Computed values

| formula | symmetry | case | method | remark | result | experiment |
|---|---|---|---|---|---|---|
| trigonal Ti3Mo3Al2C4 | P-3m1 | - | LDA | - | volume per atom 11.9 Å^3/atom | - |
| calcite-type NiCO3 | - | no spin | PBE | - | lattice parameter a 4.600 Å; c lattice constant 14.94 Å; mass density 4.320 g cm⁻³; average distance from each atom to its closest neighbor 1.454 Å | NiCO3 (calcite structure, R-3c): a = 4.602, c = 14.729 Å (powder, 300 K, energy-dispersive XRD); NiCO3 (calcite type, R-3c): density = 4.39 g/cm³ |
| TaZrN2 | P-6 | - | PET-OMAD-S (machine-learned potential) | - | c44 164.6 GPa; ν (Hill average) 0.253; longitudinal acoustic velocity (polycrystalline average) 6.609 km/s; isotropic aggregate VS 3.801 km/s; ΘD (elastic) 551.2 K | - |
| hexagonal WN | P63/mmc | - | r2SCAN | - | bulk modulus B 387 GPa | WN (P-6m2): bulk modulus = 383 GPa |
| monoclinic ordered Rb0.5Na0.5HO | Pm | - | r2SCAN | - | theoretical electronic band gap 3.15 eV | - |
| triclinic ordered SnGeTe2.25S0.75 | P1 | -4.5% uniaxial strain along [100], other dimensions held | rVV10 | - | average distance from each atom to its closest neighbor 2.565 Å; shortest bond length from S to its first coordination sphere 2.268 Å; distance from sulfur to the furthest atom in its first coordination sphere 2.289 Å | - |
| BiSbSTe2 | - | 2D sheet | PBE | doubtful | electron affinity (EA) 4.19 eV | - |
| monoclinic Li2CrO2F | C2/m | - | PBE+U | - | lattice parameter a 5.061 Å; b-axis lattice constant 2.953 Å; c lattice constant 14.39 Å; interaxial angle β in the conventional cell 90.30 deg | - |